Computed values

Crystal, Space group, System, Theory, Volume per atom [Å^3/atom], measured
MgGaP, "P4/nmm, no. 129", -, r²SCAN+rVV10, 19.1, -
barium zincate, "Cmcm, no. 63", +3% biaxial strain in the (010) plane, PBEsol, 15.8, unstrained BaZnO2 (P3121): volume 17.00 Å³/atom (diffraction)
iridium monoboride, "P-6m2, no. 187", -, PBEsol, 10.6, -
Sr2GaPO6, "Fm-3m, no. 225", -, r2SCAN, 10.4, -
CaCdHgF6, "Imm2, no. 44", -, SevenNet-l3i5 (machine-learned potential), 14.3, -
ZrTaMo2, "Fm-3m, no. 225", -, TM, 17.4, -
BaRhAg2, "R3m, no. 160", -, PBEsol, 24.8, -
Cu3TaSe3Te, "R3m, no. 160", -, PET-OMat-S (machine-learned potential), 24.2, -
Hg2Zn, P-3m1, -, PBEsol, 20.4, -
AuPt2, P-3m1, -, r2SCAN, 16.0, -
Ba2CuAgCd2S5, "Cm, no. 8", -, r²SCAN+D3(BJ)-ATM, 23.4, -
In3AlBi4, P-4m2, -, r2SCAN, 36.9, -
tantalum diphosphide, "C2/m, no. 12", -, PET-OMAD-S (machine-learned potential), 15.6, -
HfAuAl, "F-43m, no. 216", -, PBEsol, 20.1, -
Cu2MnSiSe2Te2, Fmm2, -, HSE06, 24.8, -
AuPbBi, "P3m1, no. 156", -, PET-OMat-S (machine-learned potential), 30.6, -
Sr2Cr3As2O2, "I-4m2, no. 119", at 8 GPa, r2SCAN, 15.5, -
Hg3ZnTe4, "Amm2, no. 38", at 4 GPa, r2SCAN, 31.1, -
MgZn3Te4, P-43m, -, r2SCAN, 29.9, -
Y8Ru2CoNi, P422, -, HSE06, 24.1, -
BaBi2ZrO6, "R-3, no. 148", -, PET-OMat-S (machine-learned potential), 18.1, -
BaSe2S, "P-421m, no. 113", -1% uniaxial strain along [100], mBEEF, 29.5, -
K2NiF4-type Ba2ZrO4, -, at 6 GPa, PET-MAD-S 1.6 (machine-learned potential), 16.1, Ba2ZrO4 (I4/mmm) at ambient pressure: volume 17.16 Å³/atom (diffraction)
scrutinyite (lead dioxide), -, +0.5% uniaxial strain along [100], HSE12+SOC, 13.3, unstrained PbO2 (Pbcn): volume 13.49 Å³/atom (diffraction)
SrCuSi3, "I4mm, no. 107", -, MACE-MPA-0 (machine-learned potential), 18.3, -
ZrSnS2Se2, "Imm2, no. 44", -, PET-OMAD-S (machine-learned potential), 24.4, -
KLi2Sb, "R-3m, no. 166", -, HSE06, 27.9, -
Cu4LiI5, "R-3m, no. 166", -, HSE06, 24.4, -
Ni4Zn3Al, I4/mmm, at 5 GPa, HSE03, 11.5, -
AuGaTe2, "P1, no. 1", -0.5% biaxial strain in the (001) plane, PET-OMat-S+D3(BJ) (machine-learned potential), 27.9, -
AlB2N2P, "I-4m2, no. 119", +1.5% uniaxial strain along [110], r2SCAN, 9.4, -
Ba3SrHf4O12, "Amm2, no. 38", -, PBEsol, 14.2, -